Hf2ZrMoC4 [C2/m] was studied in GGA-PBE, where its volume equals 12.0 Å3/atom.
Within r²SCAN, ZrTiCN [P4/mmm, #123] is found to have a volume of 11.4 Å3/atom.
B1 YN was studied in PET-OMat-S (machine-learned potential), where its volume equals 14.7 Å3/atom. In experiments on YN (Fm-3m), the volume is 14.65 Å³/atom (diffraction).
ordered In<sub>0.5</sub>Ga<sub>0.5</sub>Se [P3m1, #156] was studied in PBE+D3(BJ), where its volume equals 26.7 Å3/atom.
Within MACE-MPA-0 (machine-learned potential), BiSrBa [Imm2, #44] is found to have a volume of 42.6 Å3/atom.
Within SevenNet-0 (machine-learned potential), LaB4C2 [P4/mmm] is found to have a volume of 9.7 Å3/atom.
PaSb<sub>2</sub> [P4/nmm, #129] was studied in GGA-PBEsol, where its volume equals 26.3 Å3/atom.
KRbCrF6 [F-43m] was studied in MACE-MPA-0 (machine-learned potential), where its volume equals 18.8 Å3/atom.
V<sub>4</sub>ON<sub>3</sub> [Pm-3m, #221] was studied in r²SCAN, where its volume equals 8.7 Å3/atom.
NbTaLiNaO<sub>6</sub> [R3, #146] was studied in GGA-PBEsol, where its volume equals 11.3 Å3/atom.
Within PET-MAD-S 1.6 (machine-learned potential), Zr<sub>2</sub>N [P4<sub>2</sub>/mnm, #136] is found to have a volume of 16.2 Å3/atom.
Within PET-OMat-S (machine-learned potential), Sr [Im-3m, #229] is found to have a volume of 53.8 Å3/atom. Measurements on Sr (Fm-3m) find a volume of 56.32 Å³/atom (diffraction).